Simulation summary

formula & symmetry & system & functional & calculated smallest direct gap [eV] & measured \\
\hline
CsRb3K2As2 & P3m1 & -1% uniaxial strain along [0001] & HSE06 & 0.679 & - \\
Ca$_{6}$S$_{5}$Se & C2/m & at 8 GPa & HSE06 & 3.781 & - \\
Cs$_{2}$PbZn$_{2}$S$_{4}$ & C2/m & - & HSE06 & 2.618 & - \\
tetragonal yttrium oxide fluoride & P4/nmm & - & r2SCAN & 5.836 & YOF (R-3m): band gap = 7.2 eV (powder) \\
MgZn$_{5}$Te$_{6}$ & P3m1 & - & r²SCANh & 2.379 & - \\
ordered Mg$_{0.5}$Zn$_{0.5}$Se & P3m1 & at 4.5 GPa & PBE0 & 3.646 & - \\
NbRhSn half-Heusler & - & - & revM06 & 3.066 & - \\
CsY$_{2}$TlSe$_{4}$ & P-6m2 & -1% axial strain in the [0001] direction & M06-SX & 3.050 & - \\
MgHgZnSe$_{3}$ & Pmm2 & - & r2SCAN & 0.976 & - \\
GaAl4N5 & Immm & at 3 GPa & HSE06 & 4.941 & - \\
Mg4HgO5 & I4/m & - & HSE06 & 3.522 & - \\
WSnO$_{4}$ & Pnna & - & TASK & 2.163 & WSnO4 (β (cubic), P213): band gap = 2.7 eV (direct, approximate) \\